Calculated properties

SrY₂O₄ in Cmcm, orthorhombic by PBEsol -> elastic Debye temperature 460.3 K [experiment: SrY2O4 (Pnma): Debye temperature = 471 K (polycrystal, 99% dense, from elastic constants, from ultrasonic speeds of sound)]
Cd₂HgBe₂Te₅ in R3m, rhombohedral by PBEsol -> elastic Debye temperature 188.4 K
Na₃LiSn₂O₆ in P1, triclinic by PBEsol -> elastic Debye temperature 353.2 K
Bi₂AsSe₂ in C2/m, monoclinic by SevenNet-l3i5 (machine-learned potential) -> elastic Debye temperature 115.8 K
Ga3InAs2Sb2 in Pmm2 by LDA+SOC -> elastic Debye temperature 260.3 K
Ga₃Al₂P₂Sb₃ in R3m, rhombohedral by PBEsol -> elastic Debye temperature 310.1 K
Zr₂GaC in R3̄m, rhombohedral by PBEsol -> elastic Debye temperature 458.1 K
Hf2MoAu in P4/mmm by PBEsol -> elastic Debye temperature 246.4 K
GdSbO4 in P2/c by PBEsol -> elastic Debye temperature 438.6 K
HfNbFe in Imma, orthorhombic by PBEsol -> elastic Debye temperature 318.4 K
HfTiNbAu in P4mm, tetragonal by PBEsol -> elastic Debye temperature 258.0 K
TiHf2O6 in P-31m by WC -> elastic Debye temperature 554.0 K
MgBeSe₂ in P4̄m2, tetragonal by r2SCAN -> elastic Debye temperature 334.4 K
CaHfSb₂ in R3m, rhombohedral by AM05 -> elastic Debye temperature 217.3 K
NaRhTe2 in R-3m by HISS -> elastic Debye temperature 225.6 K
Sr₂LaRuO₆ in R3̄, rhombohedral by PBE0 (remark: not the ground state) -> elastic Debye temperature 386.3 K